When CdFeOS (R3m) is calculated with PBE+U, the magnetic moment is 0.99 μB per atom.
When CoPtCu (P3m1) (on the lattice of CoAgCu) is calculated with PBE, the magnetic moment is 0.00 μB per atom.
We ran PBE on Al2Ca3FeSi3 (P63/mmc) and found that its magnetic moment is 0.00 μB per atom.
We ran revPBE on Al2Co2Cu (I4/mmm) and found that its magnetic moment is 0.49 μB per atom.
When NaCuFeO2 (Pnma) is calculated with PBE+U, the magnetic moment is 0.80 μB per atom.
When GaIMnSe2 (P2/m) is calculated with r²SCAN, the magnetic moment is 0.00 μB per atom.
When LiMnAsO4 (I-4) is calculated with PBE+U, the magnetic moment is 0.71 μB per atom.
When CrMnS4 (Cmmm) is calculated with PBEsol (remark: not the ground state), the magnetic moment is 0.80 μB per atom.
We ran PBE+U on Gd4HfSb9 (P4/n) and found that its magnetic moment is 0.00 μB per atom.
We ran PBEsol on CuMnTe2 (R-3m) and found that its magnetic moment is 1.01 μB per atom.
Experimentally, BiFeO3 (perovskite) has a saturation moment per atom of 0.01 μB (in a saturating field, 5 K, weak ferromagnetism of canted antiferromagnet, epitaxial film, SQUID magnetometry). When rhombohedral bismuth ferrite (+1% biaxial strain in the (0001) plane) is calculated with MS2, the magnetic moment is 0.00 μB per atom.
We ran PBEsol on Fe2Pt3Ni3 (P4mm) (-2% biaxial strain in the (001) plane) and found that its magnetic moment is 1.13 μB per atom.
We ran PBE on Mn3SSe2 (C2/m) (+3% biaxial strain in the (010) plane) and found that its magnetic moment is 0.00 μB per atom.
We ran HSE03 on low-temperature 4H-strontium manganite (remark: not the ground state) and found that its magnetic moment is 0.60 μB per atom.
When Fe7MnNi5Pt (P4mm) is calculated with PBEsol (remark: doubtful), the magnetic moment is 1.35 μB per atom.
When unstrained CeSi (orthorhombic FeB-type, Pnma) is measured, the saturation moment per atom is 0.875 μB (single crystal). We ran PBE on CeSi (cerium monosilicide) (Pnma) (-2% uniaxial strain along [010]) and found that its magnetic moment is 0.40 μB per atom.
We ran TPSS on N4VZn4 (P-43m) and found that its magnetic moment is 0.11 μB per atom.
When La2MoFeSi2 (P-4m2) is calculated with PBEsol, the magnetic moment is 0.33 μB per atom.
When BaCuF7Ni (C2) is calculated with PBE+U, the magnetic moment is 0.00 μB per atom.
We ran LDA on Fe2NiPt (Pmmm) (+3% biaxial strain in the (001) plane, other dimensions held) and found that its magnetic moment is 1.60 μB per atom.
When Bi2ClDyO4 (P4/mmm) is calculated with rSCAN, the magnetic moment is 0.62 μB per atom.
We ran LAK on Fe6Ga6Hf (Immm) (+1.5% biaxial strain in the (001) plane) and found that its magnetic moment is 1.09 μB per atom.
We ran r²SCAN on SeTe3VW (P3m1) (+2.4% biaxial strain in the (0001) plane, other dimensions held) and found that its magnetic moment is 0.17 μB per atom.
When Co2NiCu (R3m) is calculated with LDA, the magnetic moment is 0.91 μB per atom.